DFT results

MACE-MPA-0 (machine-learned potential) run on TaPt2 [Cmcm, orthorhombic], uniaxial strain ε = +1.5% along [100] finished: volume = 16 Å³/atom; vs experimental value: unstrained TaPt2 (Cmcm): volume 15.90 Å³/atom (diffraction)
PET-MAD-S 1.6+D3(BJ) (machine-learned potential) run on Al8P7As [F-43m, cubic] finished: Vickers hardness (empirical estimate) = 7.097 GPa, longitudinal speed of sound in a polycrystal = 7.467 km/s, transverse speed of sound in a polycrystal = 4.278 km/s, elastic Debye temperature = 516.9 K
r2SCAN-L run on Sr2AgAl [Fm-3m] finished: density of states within about 0.2 eV of the Fermi level = 0.847 states/eV per atom, mean Fermi velocity = 4.361 10⁵ m/s
PET-OMat-S (machine-learned potential) run on AuGaTe2 [I-42d, tetragonal] finished: volume = 31 Å³/atom
DFT (PBEsol) run on MgHf2Au3 [P4/mmm], at 5 GPa (remark: without LO-TO splitting) finished: top optical phonon = 262 cm-1
PET-OMAD-S (machine-learned potential) run on Si5C [P-6m2, hexagonal], uniaxial strain ε = -2% along [1-100] finished: energy relative to the unstrained cell = 2.878 meV/atom, uniaxial stress, positive in tension = -2.820 GPa
DFT (PBEsol) run on VInO2 [R-3m] finished: energy of formation = -1.8 eV/atom
PET-OMat-S (machine-learned potential) run on Sc6Ir3CuAg2 [Immm, orthorhombic] finished: energy of formation = -0.7 eV/atom
SevenNet-l3i5 (machine-learned potential) run on NbCuNi6 [Cmmm] finished: bulk modulus = 204 GPa
DFT (r2SCAN) run on K4SiCN4 [C2/m] finished: static permittivity = 7
DFT (r2SCAN) run on LuNi4Au [F-43m, cubic], in the HfNi4Au lattice finished: lowest optical phonon at the zone centre (negative if imaginary) = 122.5 cm⁻¹
DFT (PBEsol) run on LiAgGa2Te4 [I-42m, tetragonal] finished: volume = 29 Å³/atom
HSE06+BSE run on RbMgN3O6 [R3, rhombohedral], in the CsMgN3O6 lattice finished: binding energy of the lowest direct exciton = 3.953 eV, energy of the lowest bright exciton = 3.317 eV
WC run on YPdAu4 [R3m, rhombohedral] finished: density of states within about 0.2 eV of the Fermi level = 0.487 states/eV per atom
DFT (r2SCAN) run on PbCdSn2Se4 [P2/m, monoclinic], -0.8% (001) biaxial strain finished: lattice constant a = 7.246 Å, lattice constant b = 4.201 Å, lattice constant c = 7.397 Å, density = 6.818 g/cm³, mean distance to the nearest neighbour = 2.951 Å, shortest distance from Cd to its first shell of neighbours = 2.917 Å
PET-OMAD-S (machine-learned potential) run on Ta3Ga2 [P4/mbm, tetragonal] finished: elastic constant C44 = 126.0 GPa, Poisson's ratio (Hill average) = 0.266, longitudinal speed of sound in a polycrystal = 4.790 km/s, transverse speed of sound in a polycrystal = 2.706 km/s, elastic Debye temperature = 354.1 K
evGW0@r2SCAN run on Cd4Mg2Se5Te [P3m1, trigonal], P = 0.5 GPa finished: calculated smallest direct gap = 1.408 eV
SCAN0 run on Pb2Ti3O8 [C2/m, monoclinic], +0.5% (010) biaxial strain finished: calculated smallest direct gap = 4.138 eV
HSE06+D3 run on TiF2 [R3m, rhombohedral] finished: volume = 11 Å³/atom; vs experimental value: TiF2 (Fm-3m): volume 11.42 Å³/atom (diffraction)
DFT (r2SCAN) run on GeSi6C [R3m, rhombohedral], P = 15 GPa finished: volume = 16 Å³/atom
OFR2 run on Au2ZnGeS4 [I-4, tetragonal] finished: volume = 21 Å³/atom
RS-DDH run on Sn3O4 [P2_1/c, monoclinic] finished: calculated band gap = 2.8 eV; vs experimental value: Sn3O4 (P21/c): band gap 2.61 eV (nanostructure, diffuse reflectance)
HSEsol run on Pd3Cu5 [Cmmm, orthorhombic], uniaxial strain ε = +0.8% along [001] (remark: doubtful: it relaxed to a cell whose proportions differ from the given one's by over 8%) finished: volume = 13 Å³/atom
vdW-DF-cx run on Ti3Cu [Pm-3n], on the lattice of Ti3Pd (remark: doubtful: the average over energy may be far from the value at the Fermi level itself, and can even change the other way) finished: density of states within about 0.2 eV of the Fermi level = 1.300 states/eV per atom
PET-OMAD-S (machine-learned potential) run on HfInN2 [P4/mmm] finished: volume = 12 Å³/atom
HSE03 run on Nb6NiGa [Pm-3] finished: calculated band gap = 0.0 eV
DFT (r2SCAN) run on CaCu2As2 [P-3m1, trigonal], in the CaMn2As2 lattice finished: mean distance to the nearest neighbour = 2.615 Å, mean distance from the Cu site to its 4 nearest neighbours = 2.517 Å
DFT (r2SCAN) run on Na3Ag2AuC6 [C2/m, monoclinic] finished: mean electronic relative permittivity = 4.131, long-wavelength refractive index (mean over directions) = 2.033
DFT (r2SCAN) run on SrCuSi [I41md] finished: density of states within about 0.2 eV of the Fermi level = 0.458 states/eV per atom
PET-MAD-S 1.6 (machine-learned potential) run on Hg3Zn2S4Te [R3m], on the lattice of Cd3Zn2S4Te finished: lowest optical phonon at the zone centre (negative if imaginary) = 18.24 cm⁻¹
DFT (PBEsol) run on perovskite KMgF3 finished: highest zone-centre vibration of the computed cell = 496.9 cm⁻¹
OFR2 run on Mo2P3 [P-6m2, hexagonal], +1.5% (0001) biaxial strain finished: volume = 16 Å³/atom